[r2SCAN+D3(BJ)] CH7P7O4 (Pc): volume = 14.4 Å³ per atom
[HSE06] Au2PbSb (P4/mmm): volume = 24.3 Å³ per atom
[PBEsol] Hf5Zr3Pt2Cu2 (Cm), at 6 GPa: volume = 18.1 Å³ per atom
[HISS] ScCu2O4 (I41/a): volume = 9.8 Å³ per atom
[rVV10] Pd2TeSeO6 (Cm), +1% uniaxial strain along [010]: volume = 15.2 Å³ per atom
[HSE06] YGa2 (P6/mmm): volume = 21.0 Å³ per atom; vs lab value: volume 21.10 Å³/atom (diffraction)
[LDA] trigonal barium disilicide (P-3m1): volume = 24.0 Å³ per atom; vs lab value: volume 25.20 Å³/atom (diffraction)
[HSE06] Ba2SrMgTe4 (P2/m): volume = 37.4 Å³ per atom
[r2SCAN] Ca2Pd2Ag (C2/c): volume = 21.7 Å³ per atom
[PBEsol] Ta3NbO10 (Cm), +1.6% biaxial strain in the (001) plane: volume = 14.1 Å³ per atom
[HSE06] Li3NbO4 (I-42m): volume = 11.4 Å³ per atom; vs lab value: Li3NbO4 (C2/m): volume 9.39 Å³/atom (20 K, diffraction)
[CHGNet 0.3.0 (machine-learned potential)] H8Mn3P2O12 (P21/c) (remark: not the ground state): volume = 9.6 Å³ per atom
[PBEsol] PdAu5Ga2Bi2 (P3m1) (remark: doubtful): volume = 20.9 Å³ per atom
[rev-vdW-DF2] CrTe3 (P21/m): volume = 26.3 Å³ per atom
[PBEsol+D3(BJ)] BaCu2GeS4 (I-42m): volume = 19.9 Å³ per atom; vs lab value: BaCu2GeS4 (P31): volume 21.65 Å³/atom (diffraction)
[HSEsol] V2MoGe2 (P4/mbm), +2% biaxial strain in the (110) plane: volume = 14.2 Å³ per atom
[rev-vdW-DF2] Hf4S6SeTe (P3m1): volume = 23.2 Å³ per atom
[PBE+U] RbNiVO4 (Pnma): volume = 19.0 Å³ per atom
[r2SCAN] W2Ru3Ni (Cm), +2.4% biaxial strain in the (100) plane: volume = 14.3 Å³ per atom
[r2SCAN] MgZn3STe3 (R3m): volume = 27.4 Å³ per atom
[PET-OMat-S (machine-learned potential)] ScRh4Al3 (Pmmm): volume = 14.3 Å³ per atom
[PBEsol] CaSiBr6 (R-3): volume = 27.8 Å³ per atom
[SevenNet-l3i5 (machine-learned potential)] CdCu3O4 (R-3m): volume = 10.5 Å³ per atom
[r2SCAN] SrNiRuGe2 (I-4m2): volume = 18.6 Å³ per atom